Calculated properties

Compound  Symmetry  System  lab value  Theory  Remark  Result
(11-20) Ru surface  -  t_film = 8.2 Å  Ru (hexagonal close packed, P63/mmc): work function 4.71 eV  PBEsol  -  workfunction 4.2 eV
Cs2SeBr6  Fm-3m  Ca incorporated on the Cs sublattice, substituted fraction x = 1/8  -  r²SCAN  doubtful  ΔE_sub -0.2 eV
Li  Fm-3m  -  volume 21.35 Å³/atom (diffraction)  PBE  -  volume 20 Å^3/atom
Sn3SSe5  -  sheet  -  PBEsol  -  calculated widest band gap in the vicinity of the Fermi level 0.761 eV; calculated energy gap between occupied and unoccupied states 0.761 eV